Computed values

Hg$_2$CdTe$_3$ (Imm2)
functional: LDA
atomic volume: 33.8 Å3/atom

WMoCo6 (P-6m2), -0.5% biaxial strain in the (0001) plane
functional: PBEsol
atomic volume: 11.1 Å3/atom

beta-BiAgSe$_2$, -0.8% biaxial strain in the (10-10) plane
functional: PBE
atomic volume: 25.0 Å3/atom
lab value: unstrained BiAgSe2 (R-3m): volume = 24.77 Å³/atom (diffraction)

NiIrNb$_2$Si$_2$ (R$\bar{3}$m)
functional: vdW-DF-cx
atomic volume: 16.4 Å3/atom

MnNa$_5$O$_5$ (C2/c), no spin
functional: PBEsol
atomic volume: 12.8 Å3/atom

LaAgO$_2$ (R$\bar{3}$m)
functional: LDA
atomic volume: 14.5 Å3/atom

Nb$_2$ScLaO$_8$ (I$\bar{4}$)
functional: MACE-MPA-0 (machine-learned potential)
atomic volume: 13.0 Å3/atom

wurtzite BAs
functional: revPBE+D3(BJ)
atomic volume: 13.2 Å3/atom
lab value: BAs (F-43m): volume = 13.63 Å³/atom (diffraction)

ZrHfIn$_2$Si$_2$ (P$\bar{3}$m1)
functional: PBE
atomic volume: 19.5 Å3/atom

SnSi$_2$O$_6$ (C2), +0.8% biaxial strain in the (001) plane
functional: PET-MAD-S 1.6 (machine-learned potential)
atomic volume: 14.4 Å3/atom

SnHfSr$_2$O$_6$ (Fm$\bar{3}$m)
functional: PBE
atomic volume: 14.0 Å3/atom

Al$_2$Cd$_4$AgIr (R3m), at 10 GPa
functional: PBE
atomic volume: 18.2 Å3/atom

rutile-type ZnF$_2$
functional: PBEsol+D3
atomic volume: 11.4 Å3/atom
lab value: volume = 11.56 Å³/atom (293 K, diffraction)

ZrSi (Cmmm)
functional: PET-OMat-S (machine-learned potential)
atomic volume: 18.2 Å3/atom
lab value: ZrSi (Cmcm): volume = 17.49 Å³/atom (diffraction)

In4PAs3 (P3m1)
functional: SevenNet-0 (machine-learned potential)
atomic volume: 28.7 Å3/atom

Zn$_4$MgO$_5$ (R3m), +1.5% biaxial strain in the (0001) plane
functional: MACE-MPA-0 (machine-learned potential)
atomic volume: 12.6 Å3/atom

Ga (I-43d), -1% biaxial strain in the (111) plane
functional: r2SCAN
atomic volume: 17.6 Å3/atom
lab value: unstrained Ga (Cmcm): volume = 18.68 Å³/atom (257 K, diffraction)

Al$_2$NiAg (P$\bar{6}$m2)
functional: PET-OMat-S (machine-learned potential)
atomic volume: 14.6 Å3/atom

NaInSe2 (R-3m)
functional: PBE+D3(BJ)
atomic volume: 23.6 Å3/atom
lab value: volume = 23.79 Å³/atom (diffraction)

TiMg$_2$SiO$_6$ (R3), -2% uniaxial strain along [1-100]
functional: RPBE
atomic volume: 10.0 Å3/atom

VInSrO$_4$ (I4mm)
functional: CHGNet 0.3.0 (machine-learned potential)
atomic volume: 13.5 Å3/atom

PtCo$_2$Si$_6$ (P$\bar{3}$m1)
functional: PBEsol
atomic volume: 13.6 Å3/atom

Ge$_4$SnSiN$_8$ (R3m), -1% biaxial strain in the (0001) plane
functional: r2SCAN
atomic volume: 10.0 Å3/atom

PbH$_4$ (Cmcm)
functional: LDA
atomic volume: 10.6 Å3/atom

W$_2$TaTi (Pmmm)
functional: LDA
atomic volume: 15.7 Å3/atom

8H-SiC, +1% biaxial strain in the (0001) plane
functional: PBEsol
atomic volume: 10.5 Å3/atom
lab value: unstrained SiC (8-layer polytype, P63mc): volume = 10.34 Å³/atom (diffraction)

monoclinic WTiNb₂O₈ (Cm), +1.5% uniaxial strain along [001]
functional: PBEsol
atomic volume: 12.5 Å3/atom

RuCuBaAs$_2$ (I$\bar{4}$m2), +1.5% biaxial strain in the (001) plane
functional: r2SCAN
atomic volume: 21.6 Å3/atom

Bi$_2$Sc$_2$S$_3$ (R$\bar{3}$m)
functional: PBE+D3(BJ)
atomic volume: 24.3 Å3/atom

ZrPbCa$_2$O$_6$ (Fm$\bar{3}$m)
functional: LAK
atomic volume: 14.6 Å3/atom

Al$_4$NiPt$_2$Co (I4mm)
functional: PBEsol
atomic volume: 13.1 Å3/atom

Zr$_2$Se$_3$S (Cm), +0.5% biaxial strain in the (100) plane
functional: PET-OMat-S+D3(BJ) (machine-learned potential)
atomic volume: 24.0 Å3/atom